Calculated properties

ScYN2 [R-3m] by GGA-PBEsol -> volume per atom 13 Å^3/atom
Ta4NiAl11 [C222], -1% biaxial strain in the (001) plane by DFT-LDA -> volume per atom 15 Å^3/atom
ordered W0.25Mo0.75 [P2/m], +1.5% biaxial strain in the (001) plane by PET-MAD-S 1.6 (machine-learned potential) -> volume per atom 16 Å^3/atom
TiSi [Cmmm], +1% biaxial strain in the (100) plane by r²SCAN -> volume per atom 15 Å^3/atom
ordered Ta0.5Nb0.5As0.5P0.5 [Imm2], +0.75% biaxial strain in the (001) plane by MACE-MPA-0 (machine-learned potential) -> volume per atom 17 Å^3/atom
InAl [R-3m] by GGA-PBEsol -> volume per atom 21 Å^3/atom
Tl2BiSbSe4 [C2/m], -2% biaxial strain in the (010) plane by CHGNet 0.3.0 (machine-learned potential) -> volume per atom 30 Å^3/atom
ScInGaAlO6 [R3], -3% biaxial strain in the (0001) plane by PET-OMAD-S (machine-learned potential) -> volume per atom 10 Å^3/atom
MoSSe [P63mc] by MACE-MPA-0+D3(BJ) (machine-learned potential) -> volume per atom 19 Å^3/atom
ordered BiIn0.5Ga0.5O3 [P-6m2] by MACE-MPA-0 (machine-learned potential) -> volume per atom 15 Å^3/atom
bcc Co by revPBE -> volume per atom 11 Å^3/atom; vs expt.: Co (Fm-3m): volume = 11.13 Å³/atom (291 K, diffraction)
Ba2LaNbO6 [Fm-3m] by PET-OMat-S (machine-learned potential) -> volume per atom 17 Å^3/atom; vs expt.: Ba2LaNbO6 (C2/m): volume = 15.61 Å³/atom (300 K, diffraction)
α-Fe2O3 [R-3c], spins alternating (10-10) planes by GGA-PBEsol -> volume per atom 10 Å^3/atom; vs expt.: Fe2O3 (R-3c): volume = 10.06 Å³/atom (diffraction)
monoclinic HfO2 [P21/c], -1.5% biaxial strain in the (001) plane by GGA-PBEsol -> volume per atom 11 Å^3/atom; vs expt.: unstrained HfO2 (P21/c): volume = 11.53 Å³/atom (diffraction)
ordered InP0.5As0.5 [P-4m2], +1.2% biaxial strain in the (001) plane by GFN1-xTB (tight binding) -> volume per atom 27 Å^3/atom
NaTi2CSb [P4/mmm] by MACE-MPA-0 (machine-learned potential) -> volume per atom 17 Å^3/atom
ordered RbTa0.5Nb0.5O3 [Pmm2], at 10 GPa by CHGNet 0.3.0 (machine-learned potential) (remark: doubtful) -> volume per atom 13 Å^3/atom
MgHg2Te3 [I-4m2], -2.4% uniaxial strain along [110] by PET-OMAD-S (machine-learned potential) -> volume per atom 34 Å^3/atom
high quartz (SiO2), +2.4% biaxial strain in the (0001) plane by non-SCC DFTB (tight binding) -> volume per atom 13 Å^3/atom; vs expt.: unstrained SiO2 (P6222): volume = 13.23 Å³/atom (diffraction)
In7P5As2 [R3m], +0.5% biaxial strain in the (0001) plane by SevenNet-0 (machine-learned potential) -> volume per atom 27 Å^3/atom
CsCl-type HfRu by GGA-PBEsol -> volume per atom 16 Å^3/atom; vs expt.: volume = 16.90 Å³/atom (diffraction)
SnAsO3 [Fm-3m] by AM05 -> volume per atom 12 Å^3/atom
CaTeO4 [Cmcm] by MACE-MPA-0 (machine-learned potential) -> volume per atom 16 Å^3/atom; vs expt.: CaTeO4 (Pna21): volume = 16.87 Å³/atom (293 K, diffraction)
WNbTe4 [P-6m2], at 4 GPa by rev-vdW-DF2 -> volume per atom 24 Å^3/atom
ZnAl2P2I2 [C2], -1% biaxial strain in the (001) plane by MACE-MPA-0 (machine-learned potential) -> volume per atom 29 Å^3/atom
ScAlO3 [R3c], at 2.5 GPa by rigid-ion Morse (force field) -> volume per atom 10 Å^3/atom; vs expt.: ScAlO3 (Pnma) at ambient pressure: volume = 9.30 Å³/atom (293 K, diffraction)
IrCu2 [I4/mmm], -0.5% biaxial strain in the (110) plane by GGA-PBEsol -> volume per atom 12 Å^3/atom
Cs2AuInCl6 [Pmn2_1], at 4 GPa by SevenNet-l3i5+D3(BJ) (machine-learned potential) -> volume per atom 26 Å^3/atom
InGaAlN3 [P3m1] by PET-OMat-S (machine-learned potential) -> volume per atom 13 Å^3/atom
H3GaO3 [P2_1/c] by PBE+D3(BJ) -> volume per atom 8 Å^3/atom
WN [P6_3/mmc] by GGA-PBEsol -> volume per atom 10 Å^3/atom; vs expt.: WN (P-6m2): volume = 10.23 Å³/atom (diffraction)
HgCd4Te5 [I-4] by GGA-PBEsol -> volume per atom 34 Å^3/atom